crystal	symmetry	case	experimental value	theory	remark	result
CoIr3Sb4Te4	R3	(0001) biaxial strain, ε = -1.2%	-	hybrid DFT (HSE06)	-	theoretical band gap 1.1 eV
Ta2CrMn3	R-3m	-	-	SevenNet-0 (machine-learned potential)	-	elastic stiffness c44 23.00 GPa; Voigt-Reuss-Hill Poisson ratio ν_VRH 0.424; longitudinal wave velocity of the polycrystalline aggregate 4.464 km/s; vt (polycrystal) 1.618 km/s; Debye temperature derived from elastic moduli 230.0 K
V4LiCuC2	P-6m2	-	-	WC	-	ΔEf -0.2 eV atom⁻¹
AgNiGaAl	P4mm	-	-	hybrid DFT (HSE06)	-	lowest ω_opt(Γ) (< 0 if imaginary) 67.27 cm-1
GaAlNP	P3m1	-1.5% axial strain in the [11-20] direction	-	DFT (PBEsol)	-	volume 15 Å^3/atom
CsRb2TaSe4	I-42m	at the lattice parameters of CsRb2TaPo4	-	DFT (r2SCAN)	without LO-TO splitting	top zone-centre optical mode 262 cm-1
Mo2RhC	P63/mmc	-	-	DFT-LDA	-	volume 12 Å^3/atom
Sc4CNO2	I4/mmm	-	-	OFR2	doubtful: it includes the strain energy of another functional's geometry	ΔEf -2.4 eV atom⁻¹
Pb3SnO6	R-3	-1% uniaxial strain along [11-20]	-	DFT (r2SCAN)	-	elastic strain energy 0.581 meV atom⁻¹; uniaxial tensile stress (negative in compression) -1.282 GPa
CsBH4	F-43m	-	CsBH4 (Fm-3m): refractive index = 1.498 (at 589 nm)	DFT-LDA	-	lowest ω_opt(Γ) (< 0 if imaginary) 178.6 cm-1; average high-frequency dielectric constant 2.597; zero-frequency electronic refractive index (directional average) 1.611; birefringence n∥ − n⊥ relative to the optic axis 0.000
Pb4S3Te	C2/m	-	-	DFT (r2SCAN)	-	ΔEf -0.6 eV atom⁻¹
NaICl2	R-3m	-	-	DFT (r2SCAN)	-	CBM effective mass 1.14 mₑ
MgCdZnTe3	Cm	-	-	DFT (r2SCAN)	-	volume 32 Å^3/atom
tetragonal Cu2HgI4	-	-	volume = 32.45 Å³/atom (diffraction)	TM	-	volume 32 Å^3/atom
BaPt2Zn2	I4/mmm	+3.38% shear deformation between [100] and [001]	-	DFT (r2SCAN)	-	lowest ω_opt(Γ) (< 0 if imaginary) 63.85 cm-1
RuO2	Pa-3	-	-	DFT (r2SCAN)	-	electron-phonon coupling strength λ 0.273; electron mean free path at 300 K 7.894 nm
Ga3P2As	I-4m2	-	-	hybrid DFT (HSE06)	-	volume 21 Å^3/atom
ZrNi3B	Pm-3m	-	-	GAM	-	DOS within ~0.2 eV of EF 0.937 states/eV per atom; Hill shear modulus 65.19 GPa; E_Hill 175.4 GPa; elastic stiffness c11 382.4 GPa; elastic stiffness c12 92.15 GPa; elastic stiffness c44 35.58 GPa
TiSn3Se8	P2/m	-	-	rVV10	without LO-TO splitting	top zone-centre optical mode 241 cm-1
ZnAl2SeTe3	P1	-	-	DFT (PBEsol)	doubtful	direction-averaged hole mass mh (harmonic mean) 0.308 mₑ
AlB3P3As	Pm	-	-	GFN1-xTB (tight binding)	-	lowest ω_opt(Γ) (< 0 if imaginary) -47.10 cm-1
PbHfO3	P21/m	-	-	DFT (r2SCAN)	-	lattice parameter a 5.372 angstrom; cell length b 3.441 angstrom; lattice parameter c 8.309 angstrom; calculated density 9.589 g/cm3; average nearest-neighbour interatomic distance 2.147 angstrom; lattice angle β of the conventional cell 102.0 deg
Cs3RbN6I2	P4	-	-	r2SCAN+D3(BJ)	doubtful: it includes the strain energy of another functional's geometry	ΔEf -0.8 eV atom⁻¹
Ga2Te3	C2/m	-	Ga2Te3 (F-43m): formation enthalpy = -199 kJ/mol (298 K, calorimetry)	r2SCAN+D3(BJ)	-	ΔEf -0.3 eV atom⁻¹
MgCdSi2As4	I-4	-	-	DFT (r2SCAN)	-	lattice parameter a 5.913 angstrom; lattice parameter c 10.82 angstrom; calculated density 4.323 g/cm3; average nearest-neighbour interatomic distance 2.429 angstrom
Nb2BAs	P63/mmc	-	-	hybrid DFT (HSE06)	-	theoretical band gap 0.0 eV
Y6Mg2AlIn3	I4mm	-	-	hybrid DFT (HSE06)	-	theoretical band gap 0.0 eV
SrHfO3	R-3	-	SrHfO3 (cubic perovskite, Pm-3m): band gap = 6.1 eV	DD-RSH-CAM	-	theoretical band gap 7.8 eV
Pd5AlGe	P4/mmm	-	-	DFT (r2SCAN)	-	ΔEf -0.6 eV atom⁻¹
Ga2AlN3	P-3m1	-	-	DFT (PBEsol)	without LO-TO splitting	top zone-centre optical mode 694 cm-1
GeSi7	P3m1	-	-	r2SCANh	-	theoretical min. direct gap 1.674 eV
BaAg2SiSe3S	Cm	-	-	DFT (r2SCAN)	-	direction-averaged hole mass mh (harmonic mean) 0.462 mₑ; maximum zone-centre vibrational frequency of the computational cell 495.1 cm-1; ΔH_mix relative to BaAg2SiSe4 (I-42m) and BaAg2SiS4 (I-42m) 3.764 meV atom⁻¹